DFT results

intermetallic NiAu in Pm-3m by WC -> cell volume per atom 14 A^3/atom
strontium magnesium gold silicide SrMg<sub>2</sub>Au<sub>2</sub>Si<sub>2</sub> in R-3m by PET-MAD-S 1.6 (machine-learned potential) -> E<sub>form</sub> -0.5 eV atom⁻¹
wurtzite HgTe, with the lattice vectors of CdTe by PET-OMat-S+D3(BJ) (machine-learned potential) -> bulk modulus B 44 GPa; vs measured: unstrained HgTe (F-43m): bulk modulus 42.3 GPa
chromium aluminum nitride Cr<sub>4</sub>AlN<sub>3</sub> in P6<sub>3</sub>/mmc by GGA-PBEsol -> cell volume per atom 10 A^3/atom
C18H10Se4 in P-1 by r2SCAN+D3(BJ) -> wavenumber of the lowest-lying optical phonon at the Brillouin zone centre (negative if imaginary) 34.91 cm⁻¹
titanium iron silicide TiFe<sub>2</sub>Si<sub>3</sub> in Cmmm by HSE -> density of states within about 0.2 eV of the Fermi energy 0.389 states/eV per atom
C18H12P4 in P-1, at 3 GPa by r2SCAN+D3(BJ) -> cell volume per atom 10 A^3/atom
BaLiBi in P63/mmc by WC -> wavenumber of the lowest-lying optical phonon at the Brillouin zone centre (negative if imaginary) 53.52 cm⁻¹
intermetallic BaRh<sub>3</sub>Sn<sub>2</sub> in P6/mmm, -2% isotropic strain within the (11-20) plane by PBEsol+DMFT -> maximum long-time d-shell magnetic moment in the paramagnetic phase 0.048 μ_B, largest instantaneous d-electron local moment 1.089 μ_B, mass enhancement m*/m 1.089
zinc tin lead arsenide Zn<sub>2</sub>SnPbAs<sub>4</sub> in Ama2 by MS-PBEl (remark: doubtful: it includes the strain energy of another functional's geometry) -> E<sub>form</sub> -0.1 eV atom⁻¹
Al<sub>4</sub>As<sub>5</sub>B<sub>2</sub>P in P3m1 by r²SCAN -> cell volume per atom 19 A^3/atom
intermetallic YTiNi in Pnma, with the lattice vectors of ScTiNi by GGA-PBEsol -> Debye temperature derived from elastic moduli 298.1 K
CSe2 in P42/mnm, at 4.5 GPa by r2SCAN+D3(BJ) -> cell volume per atom 23 A^3/atom
chromium cobalt sulfide CrCo<sub>3</sub>S<sub>4</sub> in P-43m by PET-OMat-S (machine-learned potential) -> cell volume per atom 17 A^3/atom
Mo<sub>2</sub>S<sub>2</sub>Se<sub>4</sub>W in Cm, (001) biaxial strain, ε<sub>∥</sub> = -3.6%, ε<sub>⊥</sub> = 0 by PET-OMAD-S+D3(BJ) (machine-learned potential) -> strain energy 32.49 meV per atom, mean in-plane stress (negative in compression) -8.992 GPa
Nb4Mn4Ni4Al3Ga in P-43m by LDA -> cell volume per atom 13 A^3/atom
niobium tungsten selenide NbW<sub>3</sub>Se<sub>8</sub> in Pmm2 by r²SCAN (remark: doubtful: it includes the strain energy of another functional's geometry) -> E<sub>form</sub> -0.7 eV atom⁻¹
intermetallic MoPtAu in Cmmm by GGA-PBEsol -> density of states within about 0.2 eV of the Fermi energy 0.711 states/eV per atom, Voigt–Reuss–Hill shear modulus 87.53 GPa, Young's modulus (Voigt–Reuss–Hill average) 234.3 GPa, ν<sub>VRH</sub> 0.338, polycrystalline longitudinal elastic wave velocity v<sub>l</sub> 4.548 km/s, isotropic aggregate V<sub>S</sub> 2.248 km/s
S<sub>2</sub>SbSnY<sub>4</sub> in P2/m by WC (remark: doubtful: it includes the strain energy of another functional's geometry) -> E<sub>form</sub> -1.5 eV atom⁻¹
F<sub>8</sub>O<sub>2</sub>PbTa<sub>2</sub> in P-1 by rev-vdW-DF2 -> volumetric mass density 5.912 g/cm^3, average nearest-neighbor distance 1.933 Å, a 6.033 Å, unit cell dimension b 6.045 Å, unit-cell parameter c 6.486 Å, average distance from the Ta site to its first coordination shell 1.764 Å
titanium niobium gallium carbide TiNbGaC in Pm by r²SCAN -> cell volume per atom 14 A^3/atom
perovskite-type Mn4C in Pm-3m, +3.6% uniaxial strain along [001], other dimensions held by r²SCAN -> net magnetic moment μ 2.6 μB/atom
CuBS2 in I-42d, +3.38% shear strain between [110] and [001] by r²SCAN -> strain energy 4.374 meV per atom, shear stress 2.956 GPa
InO<sub>3</sub>Si in P-31m, -1% strain applied along the [1-100] axis by GW (G0W0@r2SCAN) -> calculated minimum direct energy gap 4.388 eV